First-principles data

- CaPdAg (Imma): DFT-r2SCAN volume 20.1 Å3/atom
- Cd2SnSiAs4 (I-42m): DFT-r2SCAN volume 26.1 Å3/atom
- ordered W0.5Mo0.5 (P2_1/m): GAM volume 15.8 Å3/atom
- Zr2Al (I4/mmm): revTPSS volume 20.3 Å3/atom
- LaAg3AuIn (R3m): DFT-r2SCAN volume 21.1 Å3/atom
- Hg2SeTe (Pmc21): PET-OMat-S (machine-learned potential) volume 33.8 Å3/atom
- MgAl2O4 spinel (Fd-3m), -1.2% uniaxial strain along [111]: r2SCAN+D3(BJ) volume 9.3 Å3/atom; vs expt.: unstrained MgAl2O4 (Fd-3m): volume = 9.87 Å³/atom (diffraction)
- Ca4Au4As3P (Fmm2): r2SCAN+SOC volume 22.2 Å3/atom
- PbHg3ZnS5 (R3m): DFT-PBEsol volume 25.5 Å3/atom
- NbVAu2 (P4/mmm), biaxially strained by +0.75% in the (110) plane: DFT-r2SCAN volume 16.4 Å3/atom
- TiTaZn4 (P4/mmm): DFT-r2SCAN volume 14.9 Å3/atom
- K3Ag3Sb2 (R-3m): PET-MAD-S 1.6 (machine-learned potential) volume 31.3 Å3/atom
- Zn4SSe2Te (I-42m): DFT (LDA) volume 22.2 Å3/atom
- ScRh2Ag (P4/mmm): DFT-PBEsol volume 15.3 Å3/atom
- Ir4NiSi2 (R-3m), +4.5% biaxial strain in the (0001) plane: DFT-HSE06 volume 14.2 Å3/atom
- Cu3AsS4 (I-42m), +2% uniaxial strain along [100]: HSE03 volume 18.6 Å3/atom; vs expt.: unstrained Cu3AsS4 (Pmn21): volume = 18.27 Å³/atom (diffraction)
- Ni3S (Cmcm), biaxially strained by +1.5% in the (001) plane: r2SCAN+rVV10 volume 11.4 Å3/atom
- TaPt (Cmcm): r2SCAN+rVV10 volume 16.5 Å3/atom
- CsSc2F7 (Cmmm): DFT-PBEsol volume 14.7 Å3/atom
- Al5P2As2Sb (R3m), external pressure of 6 GPa: DFT (LDA) volume 21.1 Å3/atom
- TiZr3SSe7 (P3m1): r2SCAN+D3(BJ) volume 24.3 Å3/atom
- ordered AlP0.8Sb0.2 (R3m), biaxially strained by +0.5% in the (0001) plane: PET-OMAD-S (machine-learned potential) volume 22.1 Å3/atom
- SrAg2Ga2 (I4/mmm): mBEEF volume 22.2 Å3/atom
- V3Mo2 (R-3m), external pressure of 12 GPa: DFT-PBEsol volume 13.2 Å3/atom
- Ta3Rh5 (Cmmm): SevenNet-0 (machine-learned potential) volume 15.6 Å3/atom
- Zr8Sn3Ge (P422): DFT-HSE06 volume 22.1 Å3/atom
- ordered Ba0.5Sr0.5Te (R3m): PET-MAD-S 1.6 (machine-learned potential) volume 40.6 Å3/atom
- titanium(IV) oxide(B): PET-MAD-S 1.6+D3(BJ) (machine-learned potential) volume 11.8 Å3/atom; vs expt.: TiO2 (P42/mnm): volume = 10.41 Å³/atom (diffraction)
- alpha-Ga2O3 (R-3c), +2% biaxial strain in the (10-10) plane: GFN1-xTB (tight binding) volume 10.7 Å3/atom; vs expt.: unstrained Ga2O3 (C2/m): volume = 10.44 Å³/atom (273 K, diffraction)
- PtInSn (F-43m): DFT-PBEsol volume 21.9 Å3/atom
- NbCuZn2 (Cmmm): DFT-HSE06 volume 14.5 Å3/atom
- V4PtZn (P4/mmm): DFT-r2SCAN volume 13.8 Å3/atom